First-principles data

PET-OMat-S (machine-learned potential) predicts that monoclinic NiPt4 (C2/m, No. 12) has a highest phonon frequency at q = 0 for the cell used in the calculation of 246.8 cm⁻¹.
Experimentally, unstrained NbIrGe (Pnma) has a volume of 15.52 Å³/atom (diffraction). PET-OMat-S (machine-learned potential) predicts that half-Heusler NbIrGe (-1.5% [111] uniaxial strain) has an average volume per atom of 18 Å³ per atom.
As measured, unstrained TiB2 (P6/mmm) has a volume of 8.59 Å³/atom (diffraction). rSCAN gives AlB2-type TiB2 (P6/mmm) (+1.2% biaxial strain in the (10-10) plane) an average volume per atom of 9 Å³ per atom.
HSE06 hybrid DFT gives anti-CdI2-type Ti2O (P-3m1) (+1% uniaxial strain along [1-100]) (remark: without LO-TO splitting) a highest optical phonon frequency at Γ of 503 cm⁻¹.
rMS-RPBEl predicts that tetragonal Sc3Cu2Zn (P4/mmm, No. 123) (+1% [110] uniaxial strain) has a mean density of states in a window of roughly ±0.2 eV centred on EF of 0.662 states/eV per atom, a strain energy of 0.436 meV atom⁻¹ and a uniaxial stress (tension positive) of 1.091 GPa.
HSE06 hybrid DFT predicts that Cs3F2Br (P-3m1) (on the lattice of Cs3F2Cl) has a calculated energy band gap of 5.6 eV.
r2SCAN meta-GGA predicts that tetragonal BeCu2SnTe4 (I-4, No. 82) has an average volume per atom of 27 Å³ per atom.
GGA-PBEsol predicts that orthorhombic Ca2CdO3 (Immm, No. 71) has a polycrystalline transverse sound velocity of 3.650 km s⁻¹ and a ΘD (elastic) of 509.7 K.